manganese monosulfide in Fm-3m, at 2 GPa / PBEsol / volume: 14.7 Å^3/atom [measured: MnS (F-43m) at ambient pressure: volume 21.95 Å³/atom (diffraction)]
Sc2CaSi2O8 in P-3c1, -1.6% biaxial strain in the (0001) plane / PET-OMat-S (machine-learned potential) / volume: 14.7 Å^3/atom
RuNa2O3 in C2/m / PBEsol / volume: 11.1 Å^3/atom [measured: RuNa2O3 (C2/c): volume 11.30 Å³/atom (diffraction)]
Ti2SnBa3O9 in P4/mmm, at 15 GPa / PET-MAD-S 1.6 (machine-learned potential) / volume: 12.2 Å^3/atom
Ga2PAs in P3m1 / PBE+D3(BJ) / volume: 21.9 Å^3/atom
GeBi2SeTe3 in Imm2 / PBEsol / volume: 31.6 Å^3/atom
Mg3Zn2CdO6 in Pm, -0.8% uniaxial strain along [010] / PET-MAD-S 1.6+D3(BJ) (machine-learned potential) / volume: 12.3 Å^3/atom
ilmenite-type magnesium metasilicate, +1.5% biaxial strain in the (0001) plane / PBEsol / volume: 9.0 Å^3/atom [measured: unstrained MgSiO3 (R-3): volume 8.75 Å³/atom (diffraction)]
Ga4B3Sb7 in R3m / PET-OMat-S (machine-learned potential) / volume: 24.7 Å^3/atom
Sn2CaBaO6 in Amm2 / SevenNet-0 (machine-learned potential) / volume: 14.1 Å^3/atom
InFeMo in I4mm / PBEsol / volume: 15.2 Å^3/atom
bcc tantalum metal / AM05 / volume: 17.6 Å^3/atom [measured: volume 18.06 Å³/atom (diffraction)]